## PbSnC2 (P-4m2, tetragonal)
DFT-PBEsol results
frequency of the lowest Γ-point optical mode (negative values denote imaginary frequencies): 108.1 1/cm

## AlB3N4 (P-6m2)
DFT (LDA) results
remark: doubtful: it includes the strain energy of another functional's geometry
formation energy: -0.77 eV/atom

## Cs2ZnSnI6 (P4/m, tetragonal)
DFT-PBEsol results
hole effective mass (harmonic mean over directions): 0.252 m0

## CrCo3Tl2Se4 (P-4m2)
DFT (LDA) results
remark: doubtful
magnetic moment per atom: 0.37 Bohr magnetons per atom

## MoN (P63/mmc)
PET-OMAD-S (machine-learned potential) results
volume per atom: 9.8 Å³/atom
observed: MoN (P63mc): volume = 10.01 Å³/atom (diffraction)

## YScAlN3 (P3m1, trigonal)
DFT-r2SCAN results
Hill-averaged shear modulus GH: 122.0 GPa
E_Hill: 305.4 GPa
elastic constant C11: 375.4 GPa
elastic constant C12: 137.0 GPa
elastic constant C13: 93.43 GPa

## W5MoN6 (P3m1, trigonal)
DFT-PBE results
near-Fermi-level density of states (DOS, window half-width ≈ 0.4 eV): 0.660 states/eV per atom

## LaY5Al2O12 (Cm, monoclinic), shear strain of +3.38% between the [001] and [010] directions
DFT-PBEsol results
elastic strain energy: 2.627 meV per atom
shearing stress (τ): 1.878 GPa

## MnSb2F12, two-dimensional (2D) nanosheet, uniaxial ΔL/L0 = +1.5% along the in-plane direction orthogonal to a shortest lattice vector
DFT-PBEsol results
E_vac − E_CBM: 6.18 eV

## CoAgSi2 (Pmn21, orthorhombic), at 1.5 gigapascals
vdW-DF-C09 results
computed bandgap: 0.00 eV

## TbTe2 (P4/nmm, tetragonal), under biaxial strain of +0.75% in the (001) plane
DFT-PBEsol results
magnetic moment per atom: 1.95 Bohr magnetons per atom

## LaScB2O6 (R-3, rhombohedral), under uniaxial strain of -0.75% in the [11-20] direction
DFT-r2SCAN results
elastic strain energy: 0.363 meV per atom
stress along the uniaxial loading direction (positive for tension): -1.174 GPa

## TmHo3Mn8 (Cm, monoclinic)
DFT-PBE results
formation energy: 0.04 eV/atom

## TiSnSe4 (P2/m, monoclinic)
optB88-vdW results
density of states at the Fermi level: 0.341 states/eV per atom
Hill-averaged shear modulus GH: 14.31 GPa
E_Hill: 37.53 GPa

## PbCdS2 (R-3m, rhombohedral)
DFT-PBEsol results
formation energy: -0.54 eV/atom

## Au2PTe3I2 (Pm, monoclinic)
LAK results
near-Fermi-level density of states (DOS, window half-width ≈ 0.2 eV): 0.304 states/eV per atom

## B8N7Sb (Fmm2, orthorhombic)
PET-MAD-S 1.6 (machine-learned potential) results
remark: doubtful: it includes the strain energy of another functional's geometry
formation energy: -0.42 eV/atom

## Na2SiO3 (Cmc21, orthorhombic), under biaxial strain of -2.4% in the (010) plane
DFT-PBEsol results
electron effective mass: 0.46 m0

## Sr2HfZrO6 (Fm-3m, cubic)
DFT-PBEsol results
computed bandgap: 3.42 eV

## PtWSe4 (P2/m, monoclinic)
vdW-DF2 results
volume per atom: 25.3 Å³/atom

## Al2InGa3N3P3 (P31m, trigonal)
DFT-PBEsol results
formation energy: -0.46 eV/atom

## Ti2N (P-3m1)
SevenNet-0 (machine-learned potential) results
frequency of the lowest Γ-point optical mode (negative values denote imaginary frequencies): 200.0 1/cm

## Mg2Mn2Ta2O9 (P-3c1, trigonal)
PBE+U results
volume per atom: 11.6 Å³/atom

## TaWMo2N4 (P3m1, trigonal), under uniaxial strain of -1.5% in the [0001] direction
PET-OMat-S (machine-learned potential) results
volume per atom: 10.3 Å³/atom

## Pb3ZrO5 (I4/mcm, tetragonal)
DFT-PBEsol results
computed bandgap: 1.51 eV

## NaLiNb2O6 (R3, rhombohedral), under biaxial strain of +1.2% in the (0001) plane
DFT-PBEsol results
unit-cell parameter a: 5.400 Å
cell parameter along the c axis: 13.71 Å
mass density: 4.488 g/cm³
mean nearest-neighbour distance: 1.963 Å
minimum distance from Nb to its nearest neighbors: 1.888 Å
longest Nb bond length in the first coordination shell: 2.113 Å

## HgZnSe2 (P3m1, trigonal), lattice parameters set to HgZnS2 values
PET-MAD-S 1.6 (machine-learned potential) results
remark: without LO-TO splitting
highest optical phonon frequency at Γ: 264 1/cm

## LaVMo2 (P2/m, monoclinic)
PET-OMat-S (machine-learned potential) results
formation energy: 0.45 eV/atom

## GeSb2SeTe3, two-dimensional (2D) nanosheet
SCAN results
electron effective mass: 0.10 m0

## MnFePt6 (P4/mmm)
DFT (LDA) results
near-EF spin polarization: -7.92 %
maximum atom-resolved spin moment: 3.642 Bohr magnetons

## AgCrSe2 (R3m)
DFT (LDA) results
remark: without LO-TO splitting
highest optical phonon frequency at Γ: 282 1/cm
observed: highest zone-centre phonon = 263.7 cm⁻¹ (single crystal, in the basal plane, 14 K, infrared reflectivity)

## zinc-blende ZnS (F-43m), -1.6% uniaxial strain along [110]
SevenNet-l3i5 (machine-learned potential) results
elastic strain energy: 1.352 meV per atom
stress along the uniaxial loading direction (positive for tension): -1.338 GPa